At the DFT-PBE level, Mg3Y2As4 [P-43m, No. 215] shows a bulk modulus of 48 GPa. At the LAK level, BAl3N4 [P-43m, No. 215] shows a calculated band-gap energy of 4.39 eV. According to CHGNet 0.3.0 (machine-learned potential), NbTa2O6 [P-3m1, No. 164] (-1.2% biaxial strain in the (0001) plane) has a wavenumber of the lowest-lying optical phonon at the Brillouin zone centre (negative if imaginary) of 85.03 cm^-1. At the DFT-PBE level, Ag6MnO4 [P6_3mc, No. 186] shows a spin polarisation in the vicinity of the Fermi level of -1.73 % and a maximum local spin moment of 1.589 μ_B. At the LAK level, Mg4VN4 [P-43m, No. 215] (spins ferromagnetic) shows a net magnetization of 0.11 Bohr magnetons per atom. At the DFT-PBEsol level, Al4PAs3 [Pm] shows a mass density of 3.389 g cm⁻³, an average distance from each atom to its closest neighbor of 2.416 Å, a lattice parameter a of 6.523 Å, a cell parameter along the b axis of 3.972 Å, a unit cell dimension c of 6.877 Å and an angle between the a and c axes of the conventional cell of 90.00 deg. At the rev-vdW-DF2 level, NiBrCl [Cc, No. 9] (on the lattice of PdBrCl) shows an average distance from each atom to its closest neighbor of 2.240 Å and a mean distance between the nickel site and the 4 closest atoms of 2.260 Å. When CaTiO3 (Pnma) is measured, the band gap is 3.2 eV (powder, 295 K, UV-vis absorption). At the GW (G0W0 from LDA) level, CaTiO3 [R3m, No. 160] shows a calculated band-gap energy of 4.13 eV. According to DFT-PBE, TaVS5 [I4mm, No. 107] (at 4 GPa) has a density of states within about 0.2 eV of the Fermi energy of 0.520 states/eV per atom. According to rev-vdW-DF2, Ga2InB3As6 [P3m1, No. 156] (on the lattice of Ga2InB3P6) has an average distance from each atom to its closest neighbor of 2.285 Å and a d_avg (As site to first-shell neighbours) of 2.518 Å. At the PBE+D3 level, CaAg [Cmcm, No. 63] (+1% biaxial strain in the (001) plane, other dimensions held) shows a density of states within about 0.2 eV of the Fermi energy of 0.587 states/eV per atom and a ⟨vF⟩ of 5.570 10⁵ m/s. At the DFT-PBEsol level, NbFe3 [Fm-3m, No. 225] shows a net magnetization of 1.28 Bohr magnetons per atom.